DFT results

Formula	Symmetry	Case	Theory	Remark	Result	lab value
MgPbCdO₂ICl	Cm	-	MS-B86bl	doubtful	CBM effective mass 0.87 m_e	-
L10 VRh	-	-	r2SCAN+SOC	-	cell volume per atom 13.4 Å³ per atom	volume 13.58 Å³/atom (diffraction)
Cr₃Ga	Fm3̄m	-	PBEsol+DMFT	-	largest lasting magnetic moment of any d shell in the paramagnetic regime 0.950 μB; largest unscreened (instantaneous) d-shell local moment 2.293 μB; quasiparticle mass enhancement 1.960	-
1T-SiTe₂	-	-2% uniaxial strain parallel to [112̄0]	r2SCAN+D3(BJ)	-	DOS within ~0.2 eV of E_F 0.384 states/eV per atom; average v_F 5.328 10⁵ m/s; E(ε) − E(0) 1.742 meV per atom; axial stress under uniaxial loading (tensile positive) -1.169 GPa	-